According to PBEsol+DMFT, CuNi (space group Pnma) has a theoretical energy band gap of 0.00 eV. At the HSE12s level, the (10-10) surface of MgScGa (space group P63/mmc) (4.1 Å film) shows a theoretical energy band gap of 0.00 eV. At the HSE06 level, Cu₂La₂O₅ (space group C2/m) shows a theoretical energy band gap of 0.00 eV. At the BLYP level, Pb₃S₂Te (space group C2/c) shows a theoretical energy band gap of 0.61 eV. According to HISS, a (11-20) slab of ZnCd₄SSe₄ (space group R3m) (8.4 Å thick layer) has a theoretical energy band gap of 2.74 eV. At the HSE06 level, a (100) slab of InNa₄Br₅ (space group I4/m) (14.4 Å thick layer) shows a theoretical energy band gap of 2.87 eV. According to HSE06, ZnHgBe₂Te₄ (space group P3m1) has a theoretical energy band gap of 1.53 eV. At the HSEsol level, a (100) film of HgZnSe2 (about 11 Å thick ({10-10} on the underlying hexagonal axes)) shows a theoretical energy band gap of 1.66 eV. According to HSE06, a (100) slab of ZnSb₂ (space group P2₁/c) (9.8 Å thick layer) has a theoretical energy band gap of 1.20 eV. At the vdW-DF3-opt1 level, a (110) slab of ZnCu₂GeS₂Se₂ (space group Pmn2₁) (10.0 Å thick layer) shows a theoretical energy band gap of 0.91 eV. When ZnCu2GeS2Se2 (alloy, I-4) is measured, the band gap is 1.69 eV (film, external quantum efficiency edge). According to PBEsol, a (100) slab of InCu₂Lu₂ (space group P4/mbm) (7.2 Å thick layer) has a theoretical energy band gap of 0.00 eV. At the HSE06 level, MnGe₂ (space group Fmmm) shows a theoretical energy band gap of 0.00 eV.